DFT results

* H5BNCl (space group Cmc21): r2SCAN+rVV10 volume 10 Å³ per atom [experiment: volume 10.29 Å³/atom (150 K, diffraction)]
* CuO5Sr4 (space group Cmcm, orthorhombic): r2SCAN volume 16 Å³ per atom
* Br2Cl2O4Si3 (space group I-4, tetragonal): DD-r2SCANH with spin-orbit coupling excess of the least direct gap over the band gap by DD-r2SCANH 0.03 eV
* F3KLi2 (space group Cmc21, orthorhombic): r2SCAN density 2.42 g/cm³, energy above competing phases 24 meV/atom, cohesive energy 4.17 eV/atom
* yellow HgI2 (space group Cmc21, orthorhombic): rev-vdW-DF2 net moment 0.0 μB per atom
* Cu2Se2Tl (space group I4/mmm, tetragonal): HSEsol theoretical band gap 0.0 eV
* Br3CsRh (space group Pm-3m, cubic): r2SCAN largest atomic moment 0.92 μB, magnetisation 0.08 T, size of the spin polarisation at Fermi level 41 %, lead of parallel spins over the best other order 17 meV per magnetic atom
* MoTcTi2 (space group Fm-3m, cubic): r2SCAN net moment 0.0 μB per atom